Simulation summary

We ran PBE+D3(BJ) on GaAlNSb (R3m) (at 4 GPa) and found that its calculated band-gap energy is 0.00 eV.
We ran GGA-PBEsol on Ti8Si5Ge3 (Pm) and found that its atomic volume is 15.3 Å³ per atom.
When CNY (C2/m) is calculated with MACE-MPA-0 (machine-learned potential), the E_form is -0.55 eV atom⁻¹.
When a sheet of SSeW is calculated with GGA-PBEsol (remark: doubtful), the VBM depth below vacuum is 5.10 eV.
When Li3As (P63/mmc) (on the lattice of Li3Sb) is calculated with PBE+D3(BJ), the calculated direct band gap is 1.044 eV.
When ordered ZnSe0.5Te0.5 (P3m1) is calculated with GGA-PBEsol, the c13 is 32.43 GPa, the c33 is 110.7 GPa and the c44 is 20.89 GPa.
We ran GGA-PBE on AlCo8Ta3 (P3m1) (remark: doubtful: it includes the strain energy of another functional's geometry) and found that its E_form is -0.19 eV atom⁻¹.
We ran PET-OMat-S (machine-learned potential) on Co2NiSi2Ti (Pmc21) and found that its lowest zone-centre optic mode frequency (negative when imaginary) is 91.97 cm-1.
When PPbSbSn (R3m) is calculated with r2SCAN+rVV10, the calculated band-gap energy is 0.52 eV.
When CN2NbTi2 (Amm2) (+0.5% biaxial strain in the (100) plane) is calculated with GGA-PBEsol, the calculated band-gap energy is 0.00 eV.
We ran GGA-PBEsol on ordered GaP0.75As0.25 (Amm2) (+0.75% uniaxial strain along [100]) (remark: doubtful) and found that its average high-frequency dielectric constant is 11.32 and its directionally averaged long-wavelength refractive index is 3.365.
We ran PBE+D3(BJ) on demicheleite-(Br) (BiBrS) (+2.4% uniaxial strain along [001]) (remark: doubtful) and found that its direction-averaged hole mass m_h (harmonic mean) is 1.050 m_0.
We ran GFN1-xTB (tight binding) on AsB2N (P-4m2) and found that its c33 is 404.9 GPa, its c44 is 185.2 GPa, its ν_VRH is 0.194, its empirically estimated Vickers hardness is 25.38 GPa, its v_L (polycrystal) is 9.609 km s⁻¹ and its v_t (polycrystal) is 5.918 km s⁻¹.
When CNb (Fm-3m) is measured, the C44 is 150 GPa (rock salt, single crystal), the Poisson's ratio is 0.21 (fcc) and the Debye temperature is 761 K (calorimetric, per gram-atom of alloy, low-temperature heat capacity). When rock-salt CNb is calculated with GGA-PBE, the c44 is 167.6 GPa, the ν_VRH is 0.225, the v_L (polycrystal) is 8.603 km s⁻¹, the v_t (polycrystal) is 5.123 km s⁻¹ and the elastic-constant Debye temperature T_D is 753.5 K.
Measurements on CdIn2Se4 (P-42m) find a smallest direct gap of 1.72 eV (photocurrent spectral response in a photoelectrochemical cell). We ran TPSS on CdIn2Se4 (I-42m) and found that its calculated direct band gap is 0.895 eV.
When ordered In0.5Ga0.5Sb (Cm) (Cm order with 39% unlike pairs) is calculated with LDA, the atomic volume is 30.7 Å³ per atom.
When C2Mn6PtRu (P4/mmm) (on the lattice of Mn6RuPtN2) is calculated with GGA-PBEsol (remark: doubtful), the net magnetization is 0.79 μ_B/atom.
When CaMn4O8 (R-3m) (+1% biaxial strain in the (0001) plane, other dimensions held) is calculated with GGA-PBE, the calculated band-gap energy is 0.00 eV.
In the lab, SnSe (Pnma) shows a formation enthalpy of -83.27 kJ/mol (298 K, Knudsen effusion mass spectrometry). We ran GGA-PBE on SnSe (F-43m) and found that its E_form is -0.20 eV atom⁻¹.
We ran revTPSS on GeO8SiSn2 (Pm) (-1.5% biaxial strain in the (001) plane) and found that its direction-averaged hole mass m_h (harmonic mean) is 1.733 m_0.
When alpha-N4Si3 (P31c) (+1.2% biaxial strain in the (0001) plane) is calculated with GGA-PBE, the E(ε) − E(0) is 4.358 meV atom⁻¹ and the mean in-plane stress σ_∥ (positive = tensile) is 5.534 GPa.
We ran PBE+D3(BJ) on Al2GaN4P (Pmm2) and found that its atomic volume is 12.5 Å³ per atom.
When CaO6PbZr2 (P4/mmm) is calculated with SCAN, the calculated band-gap energy is 3.19 eV.
When Hf2NiPtSn2 (R3m) (-1.5% biaxial strain in the (0001) plane) is calculated with GGA-PBEsol, the length of lattice vector a is 4.303 angstrom, the c lattice constant is 21.64 angstrom, the density is 12.18 g/cm³, the mean distance to the closest neighbouring atom is 2.623 angstrom, the smallest first-neighbour distance of platinum is 2.665 angstrom and the d_max from Pt to its first coordination shell is 2.762 angstrom.
When Hf2W5N7 (C2/m) (on the lattice of Hf2Nb5N7) is calculated with GGA-PBE, the electronic DOS in a window of about ±0.4 eV centered on the Fermi energy is 0.320 states/eV per atom.
We ran rigid-ion Morse (force field) on GeO8Ti3 (P3m1) (+1% biaxial strain in the (11-20) plane) and found that its atomic volume is 22.8 Å³ per atom.
We ran GGA-PBEsol on STaTe (F-43m) (remark: doubtful: the average over energy may be far from the value at the Fermi level itself, and can even change the other way) and found that its electronic DOS in a window of about ±0.4 eV centered on the Fermi energy is 0.646 states/eV per atom.
When Mg2O6ScTa (Pmm2) is calculated with GGA-PBEsol, the atomic volume is 14.7 Å³ per atom.
We ran PET-MAD-S 1.6 (machine-learned potential) on CN3Nb2Ta2 (Cm) (+1.5% uniaxial strain along [100]) and found that its atomic volume is 11.0 Å³ per atom.
When Sr3Ti2ZrO9 (P4/mmm) is calculated with PET-MAD-S 1.6 (machine-learned potential), the atomic volume is 12.7 Å³ per atom.
We ran PET-OMat-S (machine-learned potential) on AuIn4NiSn4 (C2) (remark: without LO-TO splitting) and found that its highest optical phonon frequency at Γ is 174 cm-1.
Experiment gives unstrained Cu2MnSn (Fm-3m) a volume of 14.72 Å³/atom (diffraction). We ran GGA-PBEsol on Cu2MnSn (Ama2) (+1.5% uniaxial strain along [100]) (remark: not the ground state) and found that its atomic volume is 14.1 Å³ per atom.